DFT results

At the DFT-r2SCAN level, Al substituting for Si (site 5 of 7) in Co3Pt5GeSi7 [Pm] (14.3% Al) shows a lattice parameter along the a axis of 8.034 Å, a cell parameter along the b axis of 3.496 Å, a c lattice constant of 8.045 Å, an average distance from the dopant site to its 8 nearest neighbors of 2.558 Å and a per-atom volume change ΔV/V_0 of 1.017 %. At the DFT (LDA) level, IrCdSr3O6 [R-3c, No. 167] shows a lattice parameter along the a axis of 9.409 Å, a c lattice constant of 11.58 Å, a calculated density of 7.446 g/cc, a mean nearest-neighbour (NN) spacing of 2.160 Å and an average distance between Cd and its 6 nearest neighbours of 2.305 Å. As measured, IrCdSr3O6 (R-3c) has a = 9.657 Å (powder). At the DFT-r2SCAN level, a substitutional Cu impurity at the Pd site in cubic palladium diselenide (1 in 8) shows a lattice parameter along the a axis of 6.225 Å, an average distance from the dopant site to its 6 nearest neighbors of 2.611 Å and a per-atom volume change ΔV/V_0 of -0.555 %. At the DFT-PBE level, a substitutional N impurity at the O site (site 3 of 4) in titanium dioxide(B) (3.12% N) shows a lattice parameter along the a axis of 12.27 Å, a cell parameter along the b axis of 3.754 Å, a c lattice constant of 6.648 Å, an average distance from the dopant site to its 2 nearest neighbors of 1.883 Å and a per-atom volume change ΔV/V_0 of 0.427 %.